First-principles data

compound & symmetry & case & experimental value & functional & remark & result \\
\hline
C6H4Br2O2Se & Pc & - & volume 13.96 Å³/atom (120 K, diffraction) & r²SCAN+D3(BJ)-ATM & - & cell volume per atom 14 Å³/atom \\
Mo2Co5Rh & Amm2, No. 38 & - & - & PBEsol & - & cell volume per atom 12 Å³/atom \\
Ga2BAs3 & Cmc2_1, No. 36 & - & - & PBEsol & doubtful: the gap is so narrow that the bands may be inverted & m_h* (harmonic average over directions) 0.147 m_0 \\
TbCu4Au & F-43m, No. 216 & - & - & SevenNet-0 (machine-learned potential) & - & cell volume per atom 15 Å³/atom \\
Cu4ZrSnO6 & Cm & - & - & MACE-MPA-0 (machine-learned potential) & - & cell volume per atom 13 Å³/atom \\
KScRu2O6 & P4/mmm & at 3 GPa & - & r2SCAN & - & DOS within ~0.2 eV of E_F 0.505 states/eV per atom \\
BaSrGeAs2 & P2_1, No. 4 & (001) plane strained biaxially by +0.75% & - & PBEsol & - & m_h* (harmonic average over directions) 0.676 m_0; elastic strain energy 0.781 meV per atom; ⟨σ_∥⟩ (tension positive) 0.616 GPa \\
Sc7Ni2Te2 & Imm2, No. 44 & +3% strain applied along the [100] axis & - & LDA & - & DOS within ~0.4 eV of E_F 1.026 states/eV per atom \\
VCrFe4Pt18 & I4/mmm, No. 139 & - & - & r2SCAN & not the ground state & cell volume per atom 15 Å³/atom \\
Sc6PtS2 & P-62m, No. 189 & - & - & PBEsol & - & heat of formation -1.1 eV/atom \\
In2AlAsN4 & Pm, No. 6 & - & - & r2SCAN & - & density 5.702 g/cm³; mean nearest-neighbor separation 1.949 Å; unit cell dimension a 5.605 Å; cell length b 3.337 Å; c-axis lattice parameter 6.038 Å; ∠(a, c) of the conventional cell 91.55 deg \\
ordered Ti0.5Hf0.5N & R-3m, No. 166 & - & - & r2SCAN & - & DOS within ~0.2 eV of E_F 0.390 states/eV per atom; mean Fermi velocity ⟨v_F⟩ 6.454 10⁵ m/s \\
Ga3In3P2Sb4 & Cm & +1.5% biaxial strain in the (001) plane & - & PBEsol & - & unit cell dimension a 7.528 Å; cell length b 13.14 Å; c-axis lattice parameter 7.445 Å; density 5.270 g/cm³; mean nearest-neighbor separation 2.554 Å; smallest first-neighbour distance of phosphorus 2.466 Å \\
AgBC4As4 & P-43m & - & - & G0W0+BSE & - & E_B of the lowest-lying direct exciton 1.498 eV; E_opt (first bright exciton) 3.905 eV; energy at which optical absorption first reaches 10 per micrometre 3.809 eV; reflectivity R(λ = 589 nm) 10.39 %; refractive index at a wavelength of 589 nm 1.951 \\
Mg4PdRh & Cmmm, No. 65 & - & - & r2SCAN & - & density 4.888 g/cm³; mean nearest-neighbor separation 2.684 Å; unit cell dimension a 4.452 Å; cell length b 10.52 Å; c-axis lattice parameter 4.446 Å; average of the 8 shortest interatomic distances from the Pd site 2.687 Å \\
Ti2AuAl & I4/mmm, No. 139 & same cell size and shape as Hf2AuAl & - & PBEsol & - & DOS within ~0.2 eV of E_F 1.082 states/eV per atom; mean Fermi velocity ⟨v_F⟩ 2.858 10⁵ m/s; near-E_F spin polarization -8.17 %; maximum site-projected spin moment 0.511 μ_B \\
Ag2CoAu9 & C2/m, No. 12 & - & - & HISS & - & DOS within ~0.4 eV of E_F 0.216 states/eV per atom; near-E_F spin polarization -3.24 %; maximum site-projected spin moment 2.042 μ_B \\
Sn4SO7 & R3, No. 146 & +3% [0001]/[1-100] shear strain & - & HSE06 & - & theoretical band-gap energy 1.5 eV \\
Fe2AsTe & P63/mmc & - & - & rev-vdW-DF2 & - & total magnetic moment per atom 0.4 μB per atom \\
Mg3Sc4Al & P4/mmm, No. 123 & - & - & r2SCAN & - & unit cell dimension a 3.522 Å; c-axis lattice parameter 14.29 Å; density 2.619 g/cm³; mean nearest-neighbor separation 3.048 Å \\
CdZn3S3Se & P3m1, No. 156 & - & - & PET-OMAD-S (machine-learned potential) & - & bulk modulus B 67 GPa \\
AgBGeS4 & I-4, No. 82 & - & - & RPA@r²SCAN & doubtful: it includes the strain energy of another functional's geometry & heat of formation -0.5 eV/atom \\
V5Te4 & I4/m, No. 87 & - & - & BEEF-vdW & doubtful & total magnetic moment per atom 0.9 μB per atom \\
Ga2SnTe & I-42d & -1.5% uniaxial strain along [100] & - & vdW-DF2 & - & theoretical band-gap energy 0.0 eV \\
lithia & P4_2/mnm, No. 136 & - & Li2O (Fm-3m): band gap 8.0 eV (single crystal) & rev-vdW-DF2 & - & theoretical band-gap energy 3.6 eV \\
Mn2ZnGa & P4/mmm, No. 123 & - & - & PBEsol+SOC & - & DOS within ~0.2 eV of E_F 0.528 states/eV per atom; maximum site-projected spin moment 2.619 μ_B; magnitude of the largest atomic orbital magnetic moment 0.014 μ_B \\
Ba3Co2O6 & I4/mmm, No. 139 & - & - & PBEsol & - & near-E_F spin polarization -62.24 %; maximum site-projected spin moment 2.235 μ_B \\
Ce2Ir3PdSi4 & P-4m2, No. 115 & at a pressure of 10 GPa & - & HSE06 & - & theoretical band-gap energy 0.0 eV \\
MgCd2Zn3S6 & P3m1 & P3m1 order with 21% unlike pairs & - & HSE06 & - & theoretical band-gap energy 2.5 eV \\
Cr5Si & Cmmm & at 5 GPa & - & MACE-MPA-0 (machine-learned potential) & - & cell volume per atom 11 Å³/atom \\
RuMo3 & P2_1/m, No. 11 & at a pressure of 3 GPa & - & r2SCAN & - & cell volume per atom 15 Å³/atom \\
hexagonal zinc telluride & P6_3mc, No. 186 & - & ZnTe (F-43m): electron mass 0.13 m_e & rMGGAC & - & m_e* 0.24 m_0 \\